First-principles data

## SiGe2N4 (P21/m)
HSE06@PBE results
computed energy gap: 4.25 eV

## Co2Pd2Ni (R3m, #160)
PBEsol results
formation energy per atom: 0.08 eV per atom

## La2CrO4 (I4/mmm, #139)
PET-OMat-S (machine-learned potential) results
V/N: 14.4 Å3/atom

## InAlO3 (R-3c, #167)
r2SCAN results
min. optical phonon freq. at Γ (imag. as negative): -145.1 cm⁻¹

## ordered SnS1.5Se0.5 (Pmc2_1, #26)
r²SCAN+D3(BJ) results
effective mass of electrons: 0.33 m_e

## LuGaO3 (I4/mcm, #140)
MACE-MPA-0 (machine-learned potential) results
remark: without LO-TO splitting
highest optical phonon frequency at Γ: 763 cm⁻¹

## NaBiZr2O6 (R3, #146), -1% (10-10) biaxial strain
MACE-MPA-0+D3(BJ) (machine-learned potential) results
strain energy: 1.732 meV per atom
average in-plane normal stress (+ tensile, − compressive): -2.005 GPa

## Sr2Zr2OSe5 (Amm2, #38)
rVV10 results
computed smallest valence-to-conduction band gap at the same k-point: 0.380 eV

## PdNiGe2 (Pmn2_1, #31), uniaxial [100] strain of +1%
r2SCAN results
electronic density of states near the Fermi level (within about 0.2 eV): 0.245 states/eV per atom

## Hf8C3N3 (C2/m, #12), -1% (001) biaxial strain
r2SCAN results
a: 10.16 Å
b: 4.514 Å
c-axis length: 9.157 Å
density ρ: 13.25 g cm⁻³
average nearest-neighbour interatomic distance: 2.226 Å
shortest Hf–neighbor distance in the first coordination shell: 2.176 Å

## PbSrSn2O6 (P4/mmm, #123)
PBE results
remark: doubtful
reciprocal of the direction-averaged inverse hole effective mass: 1.366 m_e

## LiF (Fm-3m, #225)
PET-OMAD-S (machine-learned potential) results
V/N: 8.0 Å3/atom
experimental value: volume 8.17 Å³/atom (diffraction)

## MgSiAs2 (R-3m, #166), +2% (0001) biaxial strain
PBEsol results
a: 3.699 Å
c-axis length: 19.37 Å
density ρ: 4.391 g cm⁻³
average nearest-neighbour interatomic distance: 2.618 Å
shortest Mg–neighbor distance in the first coordination shell: 2.809 Å
longest Mg–neighbour distance in the first coordination sphere: 2.809 Å

## CdS (P6_3/mmc, #194)
r²SCAN+D3(BJ) results
energy difference ΔE with respect to the wurtzite phase: 98.80 meV per atom

## ordered ZrS0.5Se1.5, sheet
r2SCAN results
reciprocal of the direction-averaged inverse hole effective mass: 0.214 m_e

## LaCN (C2/m, #12)
r2SCAN results
V/N: 17.2 Å3/atom